Mn [Cmcm] / MEAM (force field) / V/N: 12.5 Å3/atom; vs experiment: Mn (I-43m): volume 12.20 Å³/atom (diffraction)
trigonal CsPdO6I [P312], (11-20) slab, 10.3 Å thick layer / rev-vdW-DF2 (remark: doubtful: it includes the strain energy of another functional's geometry) / surface energy per unit area: 1.06 J/m2
trigonal Zr2TiSe6 [P-3m1], neutral selenium vacancy (V_Se) (site 3 of 3), 36 atoms per supercell / MS1 / calculated width of the largest electronic gap close to EF: 0.233 eV / calculated E_LUMO − E_HOMO: 0.000 eV
orthorhombic BeZnS2 [Pna21], (100) slab, 12.4 Å thick layer / SCAN+rVV10 / electron affinity: 2.87 eV
IrSnSe4 [C2/m], sheet, 4 layers / r²SCAN+D3(BJ)-ATM / mean density of states in a window of roughly ±0.2 eV centred on EF: 0.581 states/eV per atom
B4 MgSe / DSH / calculated width of the largest electronic gap close to EF: 4.635 eV / calculated E_LUMO − E_HOMO: 4.635 eV; vs experiment: MgSe (zincblende, F-43m): band gap 4.0 eV
rhombohedral Al2PSb [R3m], (11-20) slab, 10.3 Å thick layer / DFT (LDA) / ionization energy: 5.18 eV
tetragonal Zr2Co2Cu [P4/mbm], (101) slab, 12.2 Å thick layer / r²SCAN+rVV10 / vacuum work function: 3.56 eV
AlB3P2As2 [P3m1], (11-20) surface, 6.7 Å film / DFT-PBEsol / calculated min. direct gap: 0.813 eV
orthorhombic CdGeN2 [Pna21], (010) slab, 3.4 Å thick layer / DFT-PBEsol / surface energy per unit area: 1.38 J/m2
Hf2NiGeSi [C2/m] / PET-OMat-S (machine-learned potential) / B0: 154 GPa
HfNb2VN4 [P3m1], (11-20) surface, 4.4 Å film / DFT-HSE06 (remark: doubtful: it includes the strain energy of another functional's geometry) / surface energy per unit area: 2.48 J/m2
tetragonal TiTaC2 [P4mm], tungsten dopant on a tantalum site (W_Ta) (site 1 of 3), site fraction 1/12 / DFT-r2SCAN / energy of substitution: 1.67 eV
tetragonal Mn2Rh4AlSi [P4/mmm] / DFT (LDA) / mean density of states in a window of roughly ±0.4 eV centred on EF: 0.422 states/eV per atom / degree of spin polarisation around EF: 39.85 % / largest atomic spin magnetic moment: 3.410 μ_B / spin-orbit-induced magnetic anisotropy energy (positive for an easy axis): 0.009 meV atom⁻¹ / magnetocrystalline anisotropy energy density (positive for an easy axis): 0.116 MJ/m³ / orbital part of the moment on the most strongly magnetic element: 0.035 μ_B
trigonal MgCu8In3 [P3m1] / DFT-r2SCAN / cell length a: 5.032 angstrom / lattice parameter c: 7.878 angstrom
monoclinic Ge2SnF8 [C2/m], hydrogen dopant on a fluorine site (H_F) (site 3 of 3), site fraction 1/24 / DFT-HSE06 (remark: doubtful: it includes the strain energy of another functional's geometry) / energy of substitution: 3.46 eV